First-principles data

Ti [Fm-3m] (-3% biaxial strain in the (110) plane) was studied in PET-OMat-S (machine-learned potential), where its cell volume per atom equals 16.7 Å³/atom. Experimentally, unstrained Ti (P63/mmc) has a volume of 17.64 Å³/atom (diffraction).